Simulation summary

Compound  Space group  System  Method  Result  lab value
Li$_2$YAlSe$_2$S$_2$  C2, #5  -  DFT-PBEsol  bulk modulus 36 GPa  -
Ta$_3$Cr  P4/mmm, #123  on the lattice of Ta3W  DFT (LDA)  density of states within about 0.2 eV of the Fermi level 1.325 states/eV per atom; mean Fermi velocity 4.540 10⁵ m/s; largest spin moment on one atom 0.000 μB  -
Li3As  Fm-3m  -  DFT-PBEsol  volume 14.3 Å³/atom  Li3As (P63/mmc): volume = 16.27 Å³/atom (diffraction)
ordered Ge$_{0.25}$Si$_{0.75}$  P-4m2, #115  -  DFT-PBEsol  lowest optical phonon at the zone centre (negative if imaginary) 112.6 cm⁻¹  -